Calculated properties

According to optB88-vdW, monoclinic CdSnO2 in P21/m (at a pressure of 8 GPa) (remark: doubtful: the gap is so narrow that the bands may be crossed or inverted) has a calculated band gap Eg of 0.13 eV. According to LDA (VWN)+SOC, PbGe2Se3 in P-3m1 has a calculated band gap Eg of 0.00 eV. According to HSE03, a sheet of C (+4% uniaxial strain in its plane, at right angles to a shortest lattice vector, other dimensions held) has a calculated band gap Eg of 0.00 eV. According to DFT-PBE, In3P2As in P3m1 has a calculated band gap Eg of 0.21 eV. At the WC level, rhombohedral La2ScAlO6 in R-3 shows a calculated band gap Eg of 4.35 eV. According to HSE06@PBE, SnZnO2 in P4mm has a calculated band gap Eg of 2.23 eV. According to GW (G0W0 from PBE), 2H-tungsten diselenide (under biaxial strain of +3% in the (0001) plane) (remark: doubtful) has a calculated band gap Eg of 0.68 eV. Experiment gives unstrained WSe2 (2H, P63/mmc) a band gap of 1.3 eV (time-resolved ARPES). According to DFT-r2SCAN, tetragonal MgZn3O4 in I-42m (under biaxial strain of -1.5% in the (100) plane) has a calculated band gap Eg of 1.83 eV. Measurements on MgZn3O4 (alloy, P63mc) find a band gap of 3.83 eV (film, optical absorption). According to DFT-PBEsol, orthorhombic W3Al in Immm (+3.6% axial strain in the [001] direction) has a calculated band gap Eg of 0.00 eV. At the GFN1-xTB (tight binding) level, orthorhombic NbWMo2Se8 in Imm2 (under biaxial strain of -1.5% in the (010) plane) shows a calculated band gap Eg of 0.00 eV. According to DFT-PBE, tetragonal Ga3Al in P4/mmm has a calculated band gap Eg of 0.00 eV. At the DFT (LDA) level, tetragonal CoAg3Cu2 in P4mm (at a pressure of 4.5 GPa) shows a calculated band gap Eg of 0.00 eV.